{"formula": "InI", "sg": "Cmcm", "case": "at 4 GPa", "xc": "GGA-PBEsol", "remark": "without LO-TO splitting", "highest zone-center phonon [cm⁻¹]": 117}
{"formula": "NbMo₃", "sg": "P4/mmm", "xc": "GGA-PBEsol", "remark": "without LO-TO splitting", "highest zone-center phonon [cm⁻¹]": 272}
{"formula": "AuPd₂CuSn₂", "sg": "P-3m1", "xc": "PET-MAD-S 1.6 (machine-learned potential)", "remark": "without LO-TO splitting", "highest zone-center phonon [cm⁻¹]": 165}
{"formula": "NbVMo", "sg": "I4mm", "xc": "r²SCAN", "remark": "without LO-TO splitting", "highest zone-center phonon [cm⁻¹]": 259}
{"formula": "rutile tin dioxide", "case": "at a pressure of 3 GPa", "xc": "PET-OMAD-S (machine-learned potential)", "remark": "without LO-TO splitting", "highest zone-center phonon [cm⁻¹]": 744, "experiment": "SnO2 (rutile, P42/mnm) at ambient pressure: highest zone-centre phonon = 779.2 cm⁻¹ (powder, Raman)"}
{"formula": "NiIn₂", "sg": "I4/mcm", "xc": "GGA-PBEsol", "remark": "without LO-TO splitting", "highest zone-center phonon [cm⁻¹]": 207}
{"formula": "A7 antimony", "case": "(0001) in-plane biaxial strain of -1%", "xc": "GGA-PBE", "remark": "without LO-TO splitting", "highest zone-center phonon [cm⁻¹]": 151, "experiment": "unstrained Sb (A7 (Sb-I), R-3m): highest zone-centre phonon = 149.8 cm⁻¹ (300 K, Raman spectroscopy)"}
{"formula": "hcp silver", "xc": "GGA-PBE", "remark": "without LO-TO splitting", "highest zone-center phonon [cm⁻¹]": 157}
{"formula": "CaC2-type barium peroxide", "xc": "GGA-PBEsol", "remark": "without LO-TO splitting", "highest zone-center phonon [cm⁻¹]": 919, "experiment": "highest zone-centre phonon = 843 cm⁻¹ (powder, Raman)"}
{"formula": "AlB2-type niobium diboride", "case": "+2% axial strain along [11-20] at fixed cross-section", "xc": "r²SCAN", "remark": "without LO-TO splitting", "highest zone-center phonon [cm⁻¹]": 783}
{"formula": "alpha-titanium", "case": "(0001) in-plane biaxial strain of -0.8%", "xc": "MEAM (force field)", "remark": "without LO-TO splitting", "highest zone-center phonon [cm⁻¹]": 258}
{"formula": "In2AlP2As", "sg": "P3m1", "xc": "GGA-PBEsol", "remark": "without LO-TO splitting", "highest zone-center phonon [cm⁻¹]": 423}
{"formula": "ordered Ga₀.₂₅Al₀.₇₅N", "sg": "P-4m2", "case": "+3% [001] uniaxial strain", "xc": "PET-OMAD-S (machine-learned potential)", "remark": "without LO-TO splitting", "highest zone-center phonon [cm⁻¹]": 804}
{"formula": "SiRuGe", "sg": "P4/nmm", "xc": "PET-MAD-S 1.6 (machine-learned potential)", "remark": "without LO-TO splitting", "highest zone-center phonon [cm⁻¹]": 417}
{"formula": "TiPdGe", "sg": "F-43m", "xc": "PET-OMat-S (machine-learned potential)", "remark": "without LO-TO splitting", "highest zone-center phonon [cm⁻¹]": 243}
{"formula": "AuPd2InSn2", "sg": "P-3m1", "xc": "GGA-PBEsol", "remark": "without LO-TO splitting", "highest zone-center phonon [cm⁻¹]": 166}
{"formula": "beta′-CuZn", "case": "(111) in-plane biaxial strain of -1%", "xc": "MACE-MPA-0 (machine-learned potential)", "remark": "without LO-TO splitting", "highest zone-center phonon [cm⁻¹]": 201}
{"formula": "fluorite-type cobalt disilicide", "case": "at a pressure of 5 GPa", "xc": "MACE-MPA-0 (machine-learned potential)", "remark": "without LO-TO splitting", "highest zone-center phonon [cm⁻¹]": 332}
{"formula": "MgAgP", "sg": "F-43m", "xc": "LDA", "remark": "without LO-TO splitting", "highest zone-center phonon [cm⁻¹]": 233}
{"formula": "Mg₂SiO₄ (magnesium orthosilicate)", "sg": "Fd-3m", "xc": "GGA-PBEsol", "remark": "without LO-TO splitting", "highest zone-center phonon [cm⁻¹]": 810, "experiment": "highest zone-centre phonon = 834 cm⁻¹ (Raman)"}
{"formula": "RhPtAl₂", "sg": "P4/mmm", "xc": "PET-OMat-S (machine-learned potential)", "remark": "without LO-TO splitting", "highest zone-center phonon [cm⁻¹]": 379}
{"formula": "CaMgSi2O6", "sg": "R-3", "xc": "PET-OMAD-S (machine-learned potential)", "remark": "without LO-TO splitting", "highest zone-center phonon [cm⁻¹]": 783, "experiment": "CaMgSi2O6 (C2/c): highest zone-centre phonon = 1074 cm⁻¹ (powder, FTIR absorption peak)"}
{"formula": "TaWTiRu", "sg": "F-43m", "xc": "GGA-PBEsol", "remark": "without LO-TO splitting", "highest zone-center phonon [cm⁻¹]": 290}
{"formula": "Hg2SSe", "sg": "P3m1", "xc": "Stillinger-Weber (force field)", "remark": "without LO-TO splitting", "highest zone-center phonon [cm⁻¹]": 339}